First-principles data

According to PW91, InGaPAs(0 1 0) surface in #8 (10.3 Å film) has a VBM depth below vacuum of 5.0 eV.
According to PBE, zinc-blende SiGe(1 1 0) surface in #216 (7.8 Å film, hydrogen-capped) has a VBM depth below vacuum of 4.3 eV.
At the r²SCAN+rVV10 level, a sheet of 6H-CdI₂ in #164 (3 layers) shows a VBM depth below vacuum of 6.6 eV.
According to PBE, Cd₃Zn₂S₂Se₃(0 1 0) surface in #8 (6.2 Å film) has a VBM depth below vacuum of 5.8 eV.
At the PW91 level, Na₃HF₂(0 0 1) surface in #12 (12.7 Å film) shows a VBM depth below vacuum of 4.7 eV.
At the PBEsol+D3 level, a sheet of MgIn₂Se₄ in #166 (2 layers) shows a VBM depth below vacuum of 5.3 eV.
According to PBE, Ga₄AlN₅(1 0 0) surface in #82 (7.1 Å film) has a VBM depth below vacuum of 5.6 eV.
At the r2SCAN level, the (100) surface of TlSe-type TlInS2 in I4/mcm (15.5 Å film) shows a VBM depth below vacuum of 6.1 eV.
According to PBE0@PBE, a sheet of WMoO6 in Pm (2 layers) (remark: doubtful) has a VBM depth below vacuum of 9.2 eV.
According to PBE, defect stannite ZnIn₂Se₄(1 0 1) surface (15.7 Å film) has a VBM depth below vacuum of 5.8 eV.
According to LDA, a sheet of HfSn₂SSe₅ in #8 (2 layers) has a VBM depth below vacuum of 6.0 eV.
At the LDA level, KInTe₂(1 0 1) surface in #140 (11.3 Å film) shows a VBM depth below vacuum of 5.0 eV.
According to LDA, a sheet of molybdomenite (PbSeO₃) (2 layers) has a VBM depth below vacuum of 6.2 eV.
At the PBE+D3 level, fluorite CeO₂(1 1 1) surface (6.2 Å film) shows a VBM depth below vacuum of 6.2 eV. Experiment gives CeO2 (Fm-3m) an ionisation energy of 7.55 eV (film, (111) face, photoelectron spectroscopy).
At the LDA level, a sheet of WMoSSe₃ in #8 (2 layers) (remark: doubtful) shows a VBM depth below vacuum of 5.5 eV.
At the PBE level, a sheet of Sb₂Te₃ shows a VBM depth below vacuum of 4.9 eV.
At the r2SCAN level, zinc-blende SnC(1 1 0) surface in #216 (3.6 Å film, hydrogen-capped) shows a VBM depth below vacuum of 5.1 eV.
According to r2SCAN, a (010) film of ZrO₂ (about 8 Å thick, with W for the outermost Zr) has a VBM depth below vacuum of 5.9 eV.
According to r2SCAN, a sheet of GeBi2Te4 in R-3m (1 layer) has a VBM depth below vacuum of 5.3 eV.
At the HSE06@PBE level, the (11-20) surface of PbZnS2 in R3m (5.8 Å film) shows a VBM depth below vacuum of 5.9 eV.
According to PBEsol, InGaN₂(112̄0) surface in #156 (5.0 Å film) has a VBM depth below vacuum of 5.3 eV.
According to r²SCAN+rVV10, the (001) surface of NaMgF3 in Pnma (8.0 Å film) has a VBM depth below vacuum of 8.4 eV.
According to HSE06@PBE, WZ GaAs(101̄0) surface (3.5 Å film) has a VBM depth below vacuum of 5.7 eV. Experimentally, GaAs (F-43m) has an ionisation energy of 5.5 eV (sum of gap and electron affinity).
At the HSE06@PBE level, MgCdS₂(112̄0) surface in #156 (4.0 Å film) shows a VBM depth below vacuum of 7.1 eV.